Calculated properties

We ran HSE06@PBE on GeN2OSi (Cc) and found that its calculated band gap is 5.18 eV.

We ran hybrid DFT (HSE06) on the (11-20) face of 9R-zinc sulfide (3.8 Å thick film) and found that its calculated band gap is 4.17 eV. In the lab, bulk ZnS (zincblende, F-43m) shows a band gap of 3.8 eV (direct).

When half-Heusler NiSbY is calculated with DFT (PBEsol), the calculated band gap is 0.29 eV.

When HfIP (P3m1) is calculated with HSEsol, the calculated band gap is 2.15 eV.

When stishovite (SiO2) (P42/mnm) is calculated with DFT (PBE), the calculated band gap is 5.22 eV. Experiment gives SiO2 (P42/mnm) an optical gap of 8.75 eV (single crystal, 290 K, optical absorption threshold).

We ran HSE06@PBE on a 2D sheet of MoSe3TeW (P2/m) (thickness of 2 layers) and found that its calculated band gap is 1.60 eV.

We ran HSE06@PBE on the (11-20) face of ordered Mg0.5Hg0.5S (R3m) (8.1 Å thick film) and found that its calculated band gap is 2.71 eV.

We ran DFT (PBEsol) on AlAsGaIn2P3 (Amm2) and found that its calculated band gap is 0.71 eV.

When the (0 0 1) face of Ag2Sc (I4/mmm) (9.0 Å thick film) is calculated with optB88-vdW, the calculated band gap is 0.00 eV.

When AlN (Fm-3m) is calculated with hybrid DFT (HSE06), the calculated band gap is 5.95 eV. In experiments on AlN (hexagonal), the band gap is 6.2 eV (300 K, direct).

We ran DFT (PBE) on Ag3Zn (Pm-3m) and found that its calculated band gap is 0.00 eV.

We ran DFT (PBE) on the (0001) face of corundum-type indium oxide (R-3c) (9.7 Å thick film) and found that its calculated band gap is 1.50 eV. Experiment gives bulk In2O3 (corundum type, R-3c) a band gap of 3.0 eV (approximate).